First-principles data

* Pt1 Se4 Sn1 (P2/m, #10), 2D sheet, 2 layers: r2SCAN+rVV10 cleaving energy 0.33 J/m2
* Pb3Si2GeCl18 (R32): PBE+D3(BJ) calculated density 3.219 g/cc, mean distance to the closest neighbouring atom 2.345 Å, lattice parameter along the a axis 11.77 Å, cell parameter along the c axis 17.90 Å, avg. distance from Ge to its 6 NNs 2.332 Å, avg. distance from Si to its 6 NNs 2.236 Å
* fluorite-type PtSn2 (Fm-3m), (111) surface, 7.4 Å film: WC specific surface energy 0.72 J/m2
* Sc2O3 (R-3c), (0001) surface, 7.1 Å film: GGA-PBEsol mean distance to the closest neighbouring atom 2.025 Å, distance between the top and bottom atomic planes of the slab 4.605 Å, minimum distance between any two atoms 1.954 Å
* As2 Mg3 P4 (P-43m, #215): GGA-PBE DOS within ~0.4 eV of EF 0.279 states/eV per atom
* ZrGeO4 (I41/a), (001) surface, 5.3 Å film: GGA-PBEsol electron affinity χ 3.72 eV
* Fe2 Ge2 La1 (I4/mmm, #139): PET-OMat-S (machine-learned potential) V/N 17.5 Å³/atom
* B2 RhAl (Pm-3m), (110) surface, 12.7 Å film: r²SCAN work function Φ 4.95 eV
* Nb1 O4 Ti1 (Pnc2, #30), (010)-oriented surface, 7.0 Å film: r²SCAN DOS within ~0.2 eV of EF 0.240 states/eV per atom, spin polarization around the Fermi energy 30.64 %, largest single-site spin moment (m_max) 1.047 μ_B
* Ba2BiSb2 (Immm), (001) surface, 15.0 Å film: GGA-PBE DOS within ~0.2 eV of EF 0.500 states/eV per atom
* Bi1 Sb3 Se4 Te2 (Pm, #6): HSE06@PBE theoretical minimum direct band gap 0.600 eV
* Na2S (Pnma), (001) surface, 8.3 Å film: GGA-PBEsol theoretical VBM–CBM gap 1.92 eV
* Cu5 Pt1 (C2/m, #12), (100)-oriented surface, 10.5 Å film: GGA-PBEsol specific surface energy 1.87 J/m2
* Al1 As2 In4 P3 (Cm, #8), neutral In-on-As antisite (InAs) (site 2 of 2), 30-atom cell, from the pure elements: r²SCAN (remark: doubtful: it includes the strain energy of another functional's geometry) defect formation enthalpy ΔHf 2.53 eV
* ordered Mg0.125Zn0.875O (Pm, #6), neutral O monovacancy (VO) (site 3 of 8), 32-atom cell: PBE+D4 theoretical largest spacing between adjacent energy levels near the Fermi level 1.238 eV, theoretical HOMO-LUMO gap 1.238 eV
* vanadium(III) oxyfluoride (Pmmn, #59), 2D sheet, 1 layer: SevenNet-l3i5+D3(BJ) (machine-learned potential) cleaving energy 0.58 J/m2
* Mo1 Nb1 Se4 (P-6m2, #187), neutral Mo-on-Nb antisite (MoNb), 24-atom cell, from the pure elements: PET-OMat-S (machine-learned potential) (remark: doubtful: it includes the strain energy of another functional's geometry) defect formation enthalpy ΔHf 0.46 eV
* C2 Ge3 O2 S2 Si1 (P1, #1): MACE-MPA-0 (machine-learned potential) V/N 17.3 Å³/atom
* Ag3 Ge1 (P-6m2, #187), (11-20)-oriented surface, 8.6 Å film: GGA-PBE (remark: doubtful) DOS within ~0.2 eV of EF 0.343 states/eV per atom
* Ga (Cmce), Si substituting for Ga, 1 in 32: GGA-PBEsol ΔE_sub 0.43 eV
* Ag1 Cu3 O2 (Cmce, #64): LDA lattice parameter along the a axis 5.631 Å, cell parameter along the b axis 6.818 Å, cell parameter along the c axis 8.286 Å, calculated density 6.901 g/cc, mean distance to the closest neighbouring atom 1.853 Å, minimum distance between any two atoms 1.803 Å
* γ-CuTi-type ZrAg, neutral Ag monovacancy (VAg), 32-atom cell, Zr-rich: PET-OMAD-S (machine-learned potential) defect formation enthalpy ΔHf 1.00 eV
* ordered Mg0.5Hg0.5Te (R3m, #160), (11-20)-oriented surface, 9.2 Å film: r²SCAN specific surface energy 0.26 J/m2
* Cd1 Mg3 S2 Se2 (Cmm2, #35): PET-OMat-S (machine-learned potential) enthalpy of formation -1.15 eV per atom
* MgZnSi2O6 (R3), V substituting for Si (site 1 of 2), 7.14% V: HSE03 theoretical HOMO-LUMO gap 2.988 eV, total magnetization of the cell 1 μ_B, largest single-site spin moment (m_max) 0.799 μ_B
* ordered GaSe0.75S0.25 (P3m1, #156): LDA theoretical largest spacing between adjacent energy levels near the Fermi level 0.753 eV, theoretical HOMO-LUMO gap 0.753 eV
* Al1 In1 O3 (R32, #155): rSCAN (remark: doubtful: it includes the strain energy of another functional's geometry) enthalpy of formation -2.47 eV per atom
* rock-salt silver chloride, (001)-oriented surface, 21.8 Å film: LDA electron affinity χ 4.93 eV; vs experiment: AgCl (Fm-3m): electron affinity = 3 eV
* β-NbNO: SevenNet-0+D3(BJ) (machine-learned potential) V/N 10.9 Å³/atom; vs experiment: volume = 10.65 Å³/atom (diffraction)
* ordered InSe0.5S0.5 (P-3m1, #164): SevenNet-0+D3(BJ) (machine-learned potential) C44 8.10 GPa, Poisson's ratio (Hill) 0.326
* silicon-XII, (10-11)-oriented surface, 5.8 Å film, hydrogen-capped: GGA-PBE surface energy γ relative to the bulk crystal and gas-phase H2 0.104 J/m2
* nickel cobalt sulfide (I4_1/amd, #141), neutral Co-on-Ni antisite (CoNi), 28-atom cell: GGA-PBEsol DOS within ~0.4 eV of EF 0.588 states/eV per atom